Simulation summary

V₄ThO₁₂(001) surface (space group Pbcn, No. 60) by r2SCAN => γ_surf 0.5 J/m2
HgBr₂ (space group I4/mmm, No. 139) by r2SCAN => E_form -0.4 eV/atom; vs lab value: HgBr2 (Cmc21): formation enthalpy = -40.6 kcal/mol, or -0.587 eV/atom (298 K)
MoSn₂S₂ (space group Amm2, No. 38) by vdW-DF-cx => theoretical density 6.17 g/cm^3, signed distance to the hull of all other phases (positive above) 81 meV per atom, DOS(EF) 0.36 per eV per atom
BeTi₃B₅ (space group R32, No. 155) by r2SCAN => magnetic moment per atom 0.0 Bohr magnetons per atom
Cd₂Ac (space group Imma, No. 74) by r2SCAN => B0 46 GPa
TiGe₇O₁₆ (space group P-4, No. 81) by HSE06 => calculated bandgap energy 5.7 eV
LuSe₂S (space group Cmcm, No. 63), start: r²SCAN by G0W0@r2SCAN => hot-electron lifetime at 2 eV (G0W0) 9.2 fs, inelastic mean free path (IMFP) of 2 eV electrons from G₀W₀ 12.4 nm, G0W0 hole lifetime at 2 eV 15.7 fs, G0W0 hole inelastic mean free path at 2 eV 7.1 nm, inelastic mean free path (IMFP) of 5 eV electrons from G₀W₀ 3.7 nm
Y₃BaTe₄ (space group R-3m, No. 166) by r2SCAN+rVV10 => mean atomic volume 32 Å^3/atom
Pb₂SeS (space group R-3m, No. 166), temperature: 900, bands: hse06, carriers: holes, doping: 19 by perturbation theory (r2SCAN) => optical dielectric constant (AMSET input) 15.9
NaIO₃ (space group Pnma, No. 62), temperature: 300 by r2SCAN => κL along the highest-κ direction at 300 K (r2SCAN, BTE) 1.71 W/m·K, lattice contribution to the thermal conductivity at 300 K (directional average, single isotope per element, r2SCAN + BTE) 1.58 W/m·K, τ_4ph⁻¹/τ_tot⁻¹ for heat-carrying modes (r2SCAN-BTE, T = 300 K) 15.0 %, phonon mean free path at 50% cumulative lattice thermal conductivity at 300 K (BTE, r2SCAN) 8.2 nm, aa component of the lattice thermal conductivity tensor at 300 K (BTE with r2SCAN force constants) 1.49 W/m·K, κL along b at 300 K (r2SCAN, phonon BTE) 1.71 W/m·K
Ta₃N(20-25) surface (space group R-3c, No. 167) by r2SCAN => vacuum work function 3.9 eV
InCd₃Ag₃ (space group Ama2, No. 40) by PBEsol => magnetic moment per atom 0.0 Bohr magnetons per atom
CsHf3Bi4Sb (space group P3m1) by the bands' velocities (r2SCAN, with PBEsol's spin-orbit correction) => ωp (r2SCAN + SOC correction, if any) 3.38 eV
SrZn2N2 (space group P-3m1) by r2SCANh => calculated direct gap Eg^dir 1.60 eV, theoretical density 6.13 g/cm^3, signed distance to the hull of all other phases (positive above) -15 meV per atom; vs lab value: band gap = 1.6 eV (powder)
ScSbO₄ (space group Cmmm, No. 65), temperature: 300 by r2SCAN => c-axis lattice thermal conductivity at 300 K from the Boltzmann transport equation with r2SCAN 51.17 W/m·K
TlLiS (space group P4/nmm, No. 129) by r2SCAN => E_form -0.9 eV/atom
Al₂PbO₄ (space group Ama2, No. 40) by r2SCAN => r2SCAN electronic dielectric constant 3.54
Sn₂ZnTeO₈ (space group C2/m, No. 12) by r2SCAN => magnetic moment per atom 0.0 Bohr magnetons per atom
Os₅Zr₄Sc(10-17) surface (space group R-3m, No. 166) by r2SCAN => γ_surf 2.8 J/m2
Sc₂Mn₆S₉ (space group P-31m, No. 162) by r2SCAN => B0 73 GPa
LaGe5 (space group Immm) by PBEsol => mean atomic volume 20 Å^3/atom
Al₇ZnSc₃Ge (space group Pmmm, No. 47) by r2SCAN => r2SCAN resistivity of a square wire of width 8 nm at 300 K 26.6 uOhm cm
Ga₄Zn₉Te₁₁(31-1) surface (space group Pm, No. 6) by r2SCAN => γ_surf 0.3 J/m2
Lu₂Pb₄O₇ (space group P2₁, No. 4) by HSE06 => calculated bandgap energy 3.1 eV
CS₂ (space group Cmce, No. 64) by rev-vdW-DF2 => mean atomic volume 25 Å^3/atom
LN-type SnZnO₃(11-23) surface by r2SCAN (remark: may be polar) => γ_surf 1.7 J/m2
TlSbSe₂ (space group P2₁/m, No. 11) by r2SCAN+rVV10 => theoretical density 7.15 g/cm^3, E_coh per atom 3.02 eV/atom
CsHf6O2(CN2)3F15 (space group Cm) by r2SCANh => magnetic moment per atom 0.0 Bohr magnetons per atom
GePo (space group P2₁3, No. 198) by HSE06 => calculated bandgap energy 0.7 eV
WTi₂O₆ (space group Cm, No. 8) by r2SCAN+U => theoretical density 6.37 g/cm^3, signed distance to the hull of all other phases (positive above) 17 meV per atom
In₄Sc₂Na₃K₃O₁₂ (space group C2/m, No. 12) by r2SCAN => B0 105 GPa
Nb₂Ba₅O₉ (space group I4/mmm, No. 139) by r2SCAN => G 53 GPa, elastic modulus 138 GPa